{"compound": "tetragonal Au2BaSi2", "space_group": "I4/mmm, no. 139", "method": "vdW-DF2", "average volume per atom [Å^3/atom]": 24}
{"compound": "2H-vanadium ditelluride", "lab value": "VTe2 (C2/m): volume = 24.47 Å³/atom (diffraction)", "method": "r2SCAN+D3(BJ)", "average volume per atom [Å^3/atom]": 26}
{"compound": "hexagonal tantalum monosulfide", "space_group": "P6_3/mmc, no. 194", "method": "MACE-MPA-0 (machine-learned potential)", "average volume per atom [Å^3/atom]": 15}
{"compound": "orthorhombic SnAgNi2", "space_group": "Cmcm, no. 63", "method": "MACE-MPA-0 (machine-learned potential)", "average volume per atom [Å^3/atom]": 15}
{"compound": "tetragonal ordered Sc0.75Al0.25N", "space_group": "I4/mmm, no. 139", "method": "vdW-DF-cx", "average volume per atom [Å^3/atom]": 11}
{"compound": "orthorhombic B4P3N", "space_group": "Imm2, no. 44", "method": "rVV10", "average volume per atom [Å^3/atom]": 15}
{"compound": "tetragonal BeK2GeTe4", "space_group": "I-4, no. 82", "system": "+2% equibiaxial strain in (001)", "method": "LDA", "average volume per atom [Å^3/atom]": 31}
{"compound": "rhombohedral SnCdPb2Se4", "space_group": "R3m, no. 160", "method": "AM05", "average volume per atom [Å^3/atom]": 27}
{"compound": "ZrTi2N3", "space_group": "P-6m2", "method": "PBEsol", "average volume per atom [Å^3/atom]": 10}
{"compound": "hexagonal lanthanum oxide", "system": "+3% uniaxial deformation along [11-20]", "lab value": "unstrained La2O3 (Ia-3): volume = 18.62 Å³/atom (diffraction)", "method": "PBEsol+D3(BJ)", "average volume per atom [Å^3/atom]": 16}
{"compound": "ZrMn2O6", "space_group": "P-31m", "system": "at 5 GPa", "method": "HSE06", "remark": "not the ground state", "average volume per atom [Å^3/atom]": 10}
{"compound": "half-Heusler ZrNiGe", "space_group": "F-43m", "system": "+1.5% biaxial strain in the (001) plane", "method": "r²SCAN", "average volume per atom [Å^3/atom]": 17}
{"compound": "monoclinic Pt2PbSrBa2O6", "space_group": "Cm, no. 8", "system": "-1.6% equibiaxial strain in (010)", "method": "r²SCAN", "average volume per atom [Å^3/atom]": 16}
{"compound": "trigonal SnHf2S4Se2", "space_group": "P-3m1, no. 164", "method": "vdW-DF", "average volume per atom [Å^3/atom]": 26}
{"compound": "tetragonal ordered ZnGe0.5Si0.5P2", "space_group": "I-4, no. 82", "method": "PBEsol", "average volume per atom [Å^3/atom]": 19}
{"compound": "orthorhombic CuSrO2", "system": "-1% equibiaxial strain in (010)", "method": "optPBE-vdW", "average volume per atom [Å^3/atom]": 15}
{"compound": "orthorhombic ordered KBeAs0.25P0.75", "space_group": "Imm2, no. 44", "method": "LDA", "average volume per atom [Å^3/atom]": 20}
{"compound": "SrRhSi", "space_group": "P4/nmm", "method": "HSE06", "average volume per atom [Å^3/atom]": 24}
{"compound": "tetragonal Ga2CdZr", "space_group": "P4/mmm, no. 123", "system": "at a pressure of 1.5 GPa", "method": "SG4", "average volume per atom [Å^3/atom]": 18}
{"compound": "rhombohedral AlGa2ScO6", "space_group": "R-3, no. 148", "method": "HSE06", "average volume per atom [Å^3/atom]": 10}
{"compound": "cubic ordered Mg0.75Cd0.25", "space_group": "Pm-3m, no. 221", "method": "r2SCAN+rVV10+SOC", "average volume per atom [Å^3/atom]": 21}
{"compound": "trigonal Ag3Ca2", "space_group": "P-3m1, no. 164", "method": "HISS", "average volume per atom [Å^3/atom]": 28}
{"compound": "tetragonal AlGa3Ba", "space_group": "I4mm, no. 107", "method": "r2SCAN+rVV10+SOC", "average volume per atom [Å^3/atom]": 22}
{"compound": "monoclinic Pd4Y3LaO10", "space_group": "Pm, no. 6", "system": "-2.4% equibiaxial strain in (001)", "method": "PET-MAD-S 1.6 (machine-learned potential)", "average volume per atom [Å^3/atom]": 13}
{"compound": "trigonal Mo3TiN4", "space_group": "P-3m1, no. 164", "method": "r2SCAN+SOC", "average volume per atom [Å^3/atom]": 10}
{"compound": "tetragonal Ga2InAsSb2", "space_group": "I-4m2, no. 119", "method": "PBEsol", "average volume per atom [Å^3/atom]": 28}
{"compound": "monoclinic BiAcRb2S4", "space_group": "P2/m, no. 10", "system": "at a pressure of 4 GPa", "method": "HSE06", "average volume per atom [Å^3/atom]": 28}
{"compound": "monoclinic Li3Fr2Cl5", "space_group": "C2/m, no. 12", "method": "r²SCAN", "average volume per atom [Å^3/atom]": 28}
{"compound": "tetragonal YMg2Si2", "space_group": "P4/mmm, no. 123", "method": "r2SCAN-L", "average volume per atom [Å^3/atom]": 20}
{"compound": "CuCd2Zn3O6", "space_group": "R3", "method": "PBEsol", "average volume per atom [Å^3/atom]": 13}
{"compound": "orthorhombic AlGa3In2Sb6", "space_group": "Pmm2, no. 25", "method": "PET-MAD-S 1.6 (machine-learned potential)", "average volume per atom [Å^3/atom]": 31}
{"compound": "AgZn3InS5", "space_group": "P1", "system": "at 2 GPa", "method": "r²SCAN", "average volume per atom [Å^3/atom]": 21}